Computed values

Ni2AsPO8 [Imm2] | DFT-HSE06 (remark: doubtful: it includes the strain energy of another functional's geometry) | ΔE_mix vs. I41md NiAsO4 and I41md NiPO4 6.543 meV per atom
IrCuZnGa, (100) film, about 10 Å thick, with Li for the outermost Cu | HSEsol | work function 4.21 eV
Ni3CuAl2 [No. 65], (100)-oriented surface, 5.2 Å film | DFT-r2SCAN | mean density of states in a window of roughly ±0.2 eV centred on E_F 0.696 states/eV per atom
Nb2WMo4 [No. 42] | DFT-PBEsol | elastic Debye temperature θ_D 405.4 K
Nb2IrCo3 [No. 194], (10-10)-oriented surface, 4.1 Å film | DFT-r2SCAN | E_surf 2.71 J/m2
Ti3AuC [No. 221], Si on the C site, 1 in 8 | r2SCAN+rVV10 | mean density of states in a window of roughly ±0.4 eV centred on E_F 0.696 states/eV per atom
molybdenum, substitutional Ce impurity, 1 in 32 | rev-vdW-DF2 (remark: doubtful: it includes the strain energy of another functional's geometry) | ΔE_sub 1.38 eV
y-yttrium disilicate, Cd on the Y site, 1 in 8 | DFT-HSE06 | computed width of the largest electronic gap close to E_F 5.753 eV | computed HOMO-LUMO energy gap ΔE_HL 0.276 eV | M_tot per cell 1 μ_B | largest single-site spin moment (m_max) 0.381 μ_B
MgV4O8 [No. 6], neutral O-site vacancy (site 5 of 8), 26-atom cell | DFT-r2SCAN | mean radial shift ⟨Δr⟩ of the defect's first neighbours (negative if inward) 0.067 Å | max. displacement of host atoms 0.187 Å
BaCaPtAl [No. 160] | DFT-HSE06 | K_0 22 GPa
scheelite-type CaMoO4 [I41/a] | DFT (LDA) | average volume per atom 12.3 A^3/atom; vs experiment: volume = 12.99 Å³/atom (298 K, diffraction)
TiW2NbO8 [No. 35], (100)-oriented surface, 10.1 Å film | BEEF-vdW (remark: doubtful: it includes the strain energy of another functional's geometry) | E_surf 1.12 J/m2
cubic magnesium silicide, W on the Mg site, 1 in 32 | DFT-r2SCAN | ΔE_sub 3.18 eV
Rh2AgZn3 [No. 123], (110)-oriented surface, 8.6 Å film | HISS | computed bandgap 0.00 eV
MgZr3Ti2 [No. 123], neutral Mg-site vacancy, 24-atom cell | r2SCAN+SOC | mean density of states in a window of roughly ±0.4 eV centred on E_F 1.126 states/eV per atom
alpha-quartz silica [No. 154] | DFT (LDA) | computed width of the largest electronic gap close to E_F 5.664 eV | computed HOMO-LUMO energy gap ΔE_HL 5.664 eV; vs experiment: band gap = 8.9 eV (hexagonal, direct)